First-principles data

Formula & Symmetry & System & Method & Remark & Calculated VBM–CBM gap [eV] & experiment \\
\hline
La$_{2}$CrO$_{6}$ & #15 & (001) facet, thickness t = 4.0 Å & HSE06 & - & 4.05 & bulk La2CrO6 (C2/c): band gap = 2.39 eV (powder, diffuse reflectance absorption edge) \\
Hf$_{4}$InC$_{2}$As & #187 & (11$\bar{2}$0) facet, thickness t = 8.3 Å & HSE06 & - & 0.00 & - \\
FeCo$_{5}$Pd$_{2}$ & #156 & (11$\bar{2}$0) facet, thickness t = 6.4 Å & HSE12 & - & 0.00 & - \\
WSSe & #187 & - & MS-PBEl & - & 0.83 & WSSe (P3m1): optical gap = 1.9 eV (film, 1 layer, 0 K, photoluminescence) \\
TiPdSi & #62 & (110) facet, thickness t = 6.4 Å & HSE06 & - & 0.00 & - \\
SnPb$_{2}$CdTe$_{4}$ & #10 & - & LDA & - & 0.00 & - \\
TiAgAuGa & #129 & - & PBEsol+SOC & - & 0.00 & - \\
Cu$_{2}$HgGeS$_{3}$Te & #8 & (010) facet, thickness t = 4.0 Å & BEEF-vdW & - & 1.34 & - \\
MgLa$_{3}$Pt$_{2}$AuIn$_{2}$ & #38 & (110) facet, thickness t = 8.0 Å & HSE06 & - & 0.00 & - \\
BaSr$_{2}$RhO$_{5}$ & #71 & (100) facet, thickness t = 3.8 Å & HSE06 & - & 1.56 & - \\
Tl$_{2}$ReBr$_{6}$ & #12 & two-dimensional crystal, 1-layer slab & HSE06 & not the ground state & 2.42 & - \\
LiMgCl$_{2}$Br & #11 & (010) facet, thickness t = 7.5 Å & HSE06 & - & 6.25 & - \\